Task: estimate the r²SCAN+rVV10 result for ordered CdTe$_{0.25}$Se$_{0.75}$ (space group R3m).
Answer: dν/dP of the highest-wavenumber mode 5.1 cm-1/GPa, −∂ln ν/∂ln V for the topmost phonon mode 1.30, lowest Grüneisen parameter among modes from 50 cm-1 upward 0.6 and B$_{0}$ 51 GPa

Q: What does r²SCAN+U give for langasite Ba$_{3}$Fe$_{3}$NbO$_{14}$Si$_{2}$?
A: The dν/dP of the highest-wavenumber mode is 4.8 cm-1/GPa, the −∂ln ν/∂ln V for the topmost phonon mode is 0.44, the lowest Grüneisen parameter among modes from 50 cm-1 upward is -5.8 and the B$_{0}$ is 90 GPa.

Q: What does r²SCAN+rVV10 give for chalcopyrite cadmium tin diarsenide?
A: The dν/dP of the highest-wavenumber mode is 5.6 cm-1/GPa, the −∂ln ν/∂ln V for the topmost phonon mode is 1.41, the lowest Grüneisen parameter among modes from 50 cm-1 upward is -0.6 and the B$_{0}$ is 58 GPa.

Q: What does r2SCAN give for the barium bismuth oxide Ba$_{2}$Bi$_{2}$O$_{5}$ (space group P2$_{1}$/c)?
A: The dν/dP of the highest-wavenumber mode is 5.7 cm-1/GPa, the −∂ln ν/∂ln V for the topmost phonon mode is 0.42, the lowest Grüneisen parameter among modes from 50 cm-1 upward is -5.3 and the B$_{0}$ is 44 GPa.

Q: What does r2SCAN give for γ-molybdenum monocarbide (space group P-6m2)?
A: The dν/dP of the highest-wavenumber mode is 2.8 cm-1/GPa, the −∂ln ν/∂ln V for the topmost phonon mode is 1.67, the lowest Grüneisen parameter among modes from 50 cm-1 upward is 1.67 and the B$_{0}$ is 361 GPa.

Q: What does r2SCAN give for MnP-type iridium monosilicide?
A: The dν/dP of the highest-wavenumber mode is 1.8 cm-1/GPa, the −∂ln ν/∂ln V for the topmost phonon mode is 0.87, the lowest Grüneisen parameter among modes from 50 cm-1 upward is 0.3 and the B$_{0}$ is 215 GPa.

Q: What does r²SCAN+rVV10 give for the cesium lutetium sulfide CsLuS$_{2}$ (space group R-3m)?
A: The dν/dP of the highest-wavenumber mode is 6.1 cm-1/GPa, the −∂ln ν/∂ln V for the topmost phonon mode is 1.05, the lowest Grüneisen parameter among modes from 50 cm-1 upward is 1.05 and the B$_{0}$ is 50 GPa.

Q: What does r2SCAN give for n = 3 Ruddlesden–Popper O$_{10}$Sr$_{4}$Ti$_{3}$?
A: The dν/dP of the highest-wavenumber mode is 6.6 cm-1/GPa, the −∂ln ν/∂ln V for the topmost phonon mode is 1.46, the lowest Grüneisen parameter among modes from 50 cm-1 upward is 0.14 and the B$_{0}$ is 163 GPa.

Task: estimate the r²SCAN+U result for the titanium vanadium oxide Ti$_{2}$VO$_{6}$ (space group Pnnm).
Answer: dν/dP of the highest-wavenumber mode 4.8 cm-1/GPa, −∂ln ν/∂ln V for the topmost phonon mode 0.90, lowest Grüneisen parameter among modes from 50 cm-1 upward -0.09 and B$_{0}$ 153 GPa

Q: What does r2SCAN give for B19 PtTi (space group Pmma)?
A: The dν/dP of the highest-wavenumber mode is 2.9 cm-1/GPa, the −∂ln ν/∂ln V for the topmost phonon mode is 2.29, the lowest Grüneisen parameter among modes from 50 cm-1 upward is 1.3 and the B$_{0}$ is 202 GPa.

Q: What does r2SCAN give for chalcopyrite AgAlS2 (space group I-42d)?
A: The dν/dP of the highest-wavenumber mode is 9.2 cm-1/GPa, the −∂ln ν/∂ln V for the topmost phonon mode is 1.46, the lowest Grüneisen parameter among modes from 50 cm-1 upward is 0.58 and the B$_{0}$ is 70 GPa.

Q: What does r2SCAN give for LiNdSn intermetallic (space group P6$_{3}$mc)?
A: The dν/dP of the highest-wavenumber mode is 8.8 cm-1/GPa, the −∂ln ν/∂ln V for the topmost phonon mode is 1.14, the lowest Grüneisen parameter among modes from 50 cm-1 upward is 0.7 and the B$_{0}$ is 52 GPa.

Q: What does r2SCAN give for Y$_{4}$RuCd intermetallic (space group F-43m)?
A: The dν/dP of the highest-wavenumber mode is 4.7 cm-1/GPa, the −∂ln ν/∂ln V for the topmost phonon mode is 1.56, the lowest Grüneisen parameter among modes from 50 cm-1 upward is 0.3 and the B$_{0}$ is 61 GPa.

Task: estimate the r2SCAN result for olivine-type GeNaO$_{4}$Tm.
Answer: dν/dP of the highest-wavenumber mode 4.8 cm-1/GPa, −∂ln ν/∂ln V for the topmost phonon mode 0.59, lowest Grüneisen parameter among modes from 50 cm-1 upward -0.2 and B$_{0}$ 103 GPa

Q: What does r2SCAN give for D022 Ni$_{3}$V?
A: The dν/dP of the highest-wavenumber mode is 2.3 cm-1/GPa, the −∂ln ν/∂ln V for the topmost phonon mode is 1.96, the lowest Grüneisen parameter among modes from 50 cm-1 upward is 1.84 and the B$_{0}$ is 241 GPa.

Q: What does r2SCAN give for orthorhombic dicalcium silicide?
A: The dν/dP of the highest-wavenumber mode is 8.1 cm-1/GPa, the −∂ln ν/∂ln V for the topmost phonon mode is 1.14, the lowest Grüneisen parameter among modes from 50 cm-1 upward is -0.1 and the B$_{0}$ is 38 GPa.

Q: What does r2SCAN give for YFe$_{4}$Al$_{8}$ intermetallic (space group I4/mmm)?
A: The dν/dP of the highest-wavenumber mode is 5.3 cm-1/GPa, the −∂ln ν/∂ln V for the topmost phonon mode is 1.62, the lowest Grüneisen parameter among modes from 50 cm-1 upward is 0.9 and the B$_{0}$ is 117 GPa.

Q: What does r2SCAN give for Co2P-type FeMnP?
A: The dν/dP of the highest-wavenumber mode is 3.9 cm-1/GPa, the −∂ln ν/∂ln V for the topmost phonon mode is 1.63, the lowest Grüneisen parameter among modes from 50 cm-1 upward is 0.76 and the B$_{0}$ is 181 GPa.

Task: estimate the r²SCAN+U result for T′-La-438.
Answer: dν/dP of the highest-wavenumber mode 6.2 cm-1/GPa, −∂ln ν/∂ln V for the topmost phonon mode 1.69, lowest Grüneisen parameter among modes from 50 cm-1 upward 0.9 and B$_{0}$ 140 GPa
When it is measured, the bulk modulus is 134 GPa (synchrotron powder XRD in a diamond anvil cell).

Task: estimate the r2SCAN result for ZrTi2N4 (space group Cmcm).
Answer: dν/dP of the highest-wavenumber mode 3.6 cm-1/GPa, −∂ln ν/∂ln V for the topmost phonon mode 1.31, lowest Grüneisen parameter among modes from 50 cm-1 upward 0.6 and B$_{0}$ 262 GPa

Task: estimate the r2SCAN result for the calcium platinum arsenide CaPtAs (space group I4$_{1}$md).
Answer: dν/dP of the highest-wavenumber mode 5.0 cm-1/GPa, −∂ln ν/∂ln V for the topmost phonon mode 1.83, lowest Grüneisen parameter among modes from 50 cm-1 upward -0.5 and B$_{0}$ 90 GPa

Task: estimate the r2SCAN result for the magnesium indium tin oxide MgIn$_{2}$SnO$_{6}$ (space group R3).
Answer: dν/dP of the highest-wavenumber mode 5.4 cm-1/GPa, −∂ln ν/∂ln V for the topmost phonon mode 1.38, lowest Grüneisen parameter among modes from 50 cm-1 upward 0.67 and B$_{0}$ 161 GPa

Task: estimate the r2SCAN result for MnCoGe (space group Pnma).
Answer: dν/dP of the highest-wavenumber mode 3.4 cm-1/GPa, −∂ln ν/∂ln V for the topmost phonon mode 1.56, lowest Grüneisen parameter among modes from 50 cm-1 upward 0.1 and B$_{0}$ 145 GPa

Q: What does r2SCAN give for quasi-skutterudite Ca$_{3}$Co$_{4}$Sn$_{13}$?
A: The dν/dP of the highest-wavenumber mode is 5.9 cm-1/GPa, the −∂ln ν/∂ln V for the topmost phonon mode is 2.03, the lowest Grüneisen parameter among modes from 50 cm-1 upward is 0.8 and the B$_{0}$ is 76 GPa.

Q: What does r²SCAN+rVV10 give for ordered W$_{0.75}$Mo$_{0.25}$Se$_{2}$ (space group P-6m2)?
A: The dν/dP of the highest-wavenumber mode is 2.0 cm-1/GPa, the −∂ln ν/∂ln V for the topmost phonon mode is 0.22, the lowest Grüneisen parameter among modes from 50 cm-1 upward is 0.2 and the B$_{0}$ is 39 GPa.

Task: estimate the r²SCAN+rVV10 result for Hg2SnSe4 (space group I-4).
Answer: dν/dP of the highest-wavenumber mode 4.8 cm-1/GPa, −∂ln ν/∂ln V for the topmost phonon mode 0.71, lowest Grüneisen parameter among modes from 50 cm-1 upward 0.3 and B$_{0}$ 35 GPa

Q: What does r2SCAN give for wollastonite (CaSiO3) (space group P-1)?
A: The dν/dP of the highest-wavenumber mode is 6.3 cm-1/GPa, the −∂ln ν/∂ln V for the topmost phonon mode is 0.60, the lowest Grüneisen parameter among modes from 50 cm-1 upward is -2.9 and the B$_{0}$ is 101 GPa.
Experimentally, CaSiO3 (perovskite, Pm-3m) has a bulk modulus of 236 GPa (X-ray diffraction compression).

Q: What does r2SCAN give for Cu15Si4 (space group I-43d)?
A: The dν/dP of the highest-wavenumber mode is 3.5 cm-1/GPa, the −∂ln ν/∂ln V for the topmost phonon mode is 1.76, the lowest Grüneisen parameter among modes from 50 cm-1 upward is 1.76 and the B$_{0}$ is 163 GPa.

Q: What does r2SCAN give for Ba$_{3}$Ca$_{2}$N$_{6}$Si$_{2}$ (space group C2/c)?
A: The dν/dP of the highest-wavenumber mode is 8.3 cm-1/GPa, the −∂ln ν/∂ln V for the topmost phonon mode is 0.83, the lowest Grüneisen parameter among modes from 50 cm-1 upward is 0.37 and the B$_{0}$ is 83 GPa.

Q: What does r²SCAN+U give for CoF$_{3}$ (cobalt(III) fluoride) (space group C2/c)?
A: The dν/dP of the highest-wavenumber mode is -0.8 cm-1/GPa, the −∂ln ν/∂ln V for the topmost phonon mode is -0.03 and the B$_{0}$ is 26 GPa.

Task: estimate the r2SCAN result for YNiIn$_{2}$ intermetallic (space group Cmcm).
Answer: dν/dP of the highest-wavenumber mode 3.6 cm-1/GPa, −∂ln ν/∂ln V for the topmost phonon mode 1.63, lowest Grüneisen parameter among modes from 50 cm-1 upward 1.4 and B$_{0}$ 88 GPa

Q: What does r2SCAN give for InGa7As8 (space group F-43m)?
A: The dν/dP of the highest-wavenumber mode is 4.7 cm-1/GPa, the −∂ln ν/∂ln V for the topmost phonon mode is 1.27, the lowest Grüneisen parameter among modes from 50 cm-1 upward is -1.4 and the B$_{0}$ is 70 GPa.